Calculated properties

* hexagonal BN in P-6m2, #187, uniaxial strain ∥ [1-100]: -4.5%: r²SCAN+rVV10 (remark: doubtful) lattice constant c 6.492 Å [experiment: unstrained BN (α, hexagonal, P-6m2): a = 2.504, c = 6.661 Å]
* monoclinic Pb2Sn2S3Te in Cm, #8: HSE06 computed Eg 0.61 eV
* cubic MgTe in F-43m, #216: r2SCAN volume per atom 33.7 Å3/atom [experiment: MgTe (P63mc): volume = 33.00 Å³/atom (diffraction)]
* tetragonal GeS2 in I-42d, #122, -1.5% isotropic strain within the (001) plane: LDA (remark: doubtful: it relaxed to a cell whose proportions differ from the given one's by over 8%; without LO-TO splitting) ω_max(Γ) 402 cm-1
* trigonal TaVN2 in P31m, #157: PBEsol formation energy from the elements -1.24 eV atom⁻¹
* hexagonal HfNiP in P63/mmc, #194: PBEsol volume per atom 14.1 Å3/atom
* tetragonal LaCu2SnGe in I4mm, #107: PET-OMat-S (machine-learned potential) volume per atom 20.1 Å3/atom
* hexagonal Nb4InGaC2 in P-6m2, #187: r2SCAN formation energy from the elements -0.59 eV atom⁻¹
* tetragonal Ti3AuAl2 in P4/mmm, #123: PBEsol density ρ 6.869 g/cm^3, average distance from each atom to its closest neighbor 2.802 Å, lattice parameter a 2.824 Å, lattice constant c 11.96 Å, average distance from the Au site to its 12 nearest neighbors 2.841 Å
* cubic RhAsS in P213, #198: r2SCAN computed lowest direct band-gap energy E_dir 1.775 eV
* orthorhombic GeSiO4 in Cmmm, #65: rigid-ion Morse (force field) (remark: without LO-TO splitting) ω_max(Γ) 1003 cm-1
* trigonal InAlN2 in P3m1, #156, uniaxial strain ∥ [0001]: +0.75%: r2SCAN lattice parameter a 3.310 Å, lattice constant c 10.95 Å, density ρ 5.427 g/cm^3, average distance from each atom to its closest neighbor 1.974 Å, shortest In nearest-neighbour distance 2.097 Å, longest In–neighbour distance in the first coordination sphere 2.202 Å
* hexagonal Y2O2S in P-3m1: MACE-MPA-0 (machine-learned potential) formation energy from the elements -3.29 eV atom⁻¹
* tetragonal Na2Mg2PBi in P4mm, #99: PET-MAD-S 1.6 (machine-learned potential) elastic constant C11 69.60 GPa, elastic constant C12 2.34 GPa, elastic constant C13 4.24 GPa, elastic constant C33 23.32 GPa, elastic constant C44 0.04 GPa
* monoclinic RhAlBr6 in C2, #5, fixed RhAlCl6 cell: DD-RSH-CAM computed Eg 3.59 eV
* tetragonal Sr4Cd4SiGe3 in I4mm, #107: HSE06 computed Eg 0.00 eV
* monoclinic LiAlTe2O8 in C2/m, #12: SevenNet-0+D3(BJ) (machine-learned potential) bulk modulus B 48 GPa
* LaLi5F8 in I-4m2: r2SCAN lowest optical phonon frequency at Γ (imaginary shown as negative) -46.36 cm-1
* rhombohedral Cd3SnSeTe3 in R3m, #160: r²SCAN+D3(BJ) formation energy from the elements -0.40 eV atom⁻¹
* cubic Au3TaSe4 in P-43m, #215: evGW0@PBEsol computed lowest direct band-gap energy E_dir 1.414 eV
* InB3P3Sb in R3m: PET-OMAD-S (machine-learned potential) lowest optical phonon frequency at Γ (imaginary shown as negative) 54.96 cm-1
* TaZrWSi6 in Fmm2: PET-MAD-S 1.6 (machine-learned potential) volume per atom 14.6 Å3/atom
* rhombohedral RbLi2YCl6 in R-3, #148: PBEsol elastic constant C33 24.14 GPa, elastic constant C44 5.42 GPa, νH 0.281, longitudinal sound velocity vl (polycrystalline) 3.362 km/s, polycrystalline transverse sound velocity 1.854 km/s, θD from elastic constants 201.6 K
* SrTiSb in I4/mmm, +1% biaxial strain in the (110) plane: PBEsol lowest optical phonon frequency at Γ (imaginary shown as negative) 79.41 cm-1
* orthorhombic Li2HfO3 in Cmmm, #65: HSE06 density ρ 6.293 g/cm^3, average distance from each atom to its closest neighbor 1.972 Å, lattice parameter a 4.166 Å, b-axis length 9.520 Å, lattice constant c 3.199 Å, average distance from the Hf site to its 6 nearest neighbors 2.087 Å [experiment: Li2HfO3 (Cc): density = 6.54 g/cm³ (directly measured, not X-ray density)]
* Nb2AuC in R-3m: PBEsol directionally averaged resistivity–mean free path product 10.90 10⁻¹⁶ Ω m², ρ0λ within the basal plane 9.211 10⁻¹⁶ Ω m², ρλ product along [001] 17.24 10⁻¹⁶ Ω m², νH 0.311, longitudinal sound velocity vl (polycrystalline) 5.452 km/s, polycrystalline transverse sound velocity 2.854 km/s
* Pb2Sn2SeSTe2 in Pm: HSE06 avg. distance from S to its 6 NNs 3.040 Å, avg. distance from Se to its 6 NNs 3.052 Å
* cubic Li2CdIn in F-43m, #216: r2SCAN density ρ 5.272 g/cm^3, average distance from each atom to its closest neighbor 2.911 Å, lattice parameter a 6.722 Å, average distance from the Cd site to its 8 nearest neighbors 2.911 Å
* trigonal NbWC in P3m1, #156: BEEF-vdW volume per atom 13.3 Å3/atom
* trigonal CsLaS2O8 in P-3m1, #164: HSE06+BSE (remark: doubtful) exciton binding energy (lowest direct state) 1.788 eV, lowest optically allowed excitonic transition energy 5.135 eV, 589 nm refractive index with excitonic contributions included 1.625
* monoclinic Ca6Bi3IBr2 in C2/m, #12: HSE06 volume per atom 34.4 Å3/atom
* monoclinic C2Si3 in Cm, #8: PBEsol lowest optical phonon frequency at Γ (imaginary shown as negative) 90.50 cm-1